Task: estimate the r²SCAN result for PdPt6Cu [Fm-3m].
Answer: atomic volume 14.8 A^3/atom

Q: What does evGW0 from r2SCAN give for B20 RuGe?
A: The minimum direct band gap (evGW0) is 0.45 eV.
When RuGe (P213) is measured, the band gap is 0.15 eV (B20 cubic, ceramic, electrical resistivity).

Q: What does r2SCAN+rVV10 give for a monoclinic As1 In1 S1(100) slab [#11]?
A: The surface energy γ is 0.24 J/m2.

Q: What does r2SCANh give for monoclinic Ge23 O48 Si1 [#5]?
A: The atomic volume is 13.5 A^3/atom.

Task: estimate the r²SCAN result for Hf36SnSi17C18 [P-6m2].
Answer: bulk modulus B_0 170 GPa

Q: What does the study of doping limits (r2SCAN, against HSE06's band edges) give for hexagonal Er1 In1 O3 [#185]?
A: The n-type doping limit below the conduction band minimum is -1.00 eV and the p-type pinning energy relative to the VBM is 0.97 eV.

Q: What does HSE06 give for orthorhombic Hf1 O5 Y2 [#63]?
A: The computed smallest valence-to-conduction band separation at the same k-point is 5.94 eV and the computed E_gap with SO coupling is 5.79 eV.

Task: estimate the RPBE result for hexagonal Mg16 Sr3 [#194].
Answer: H adsorption energy (RPBE) -0.41 eV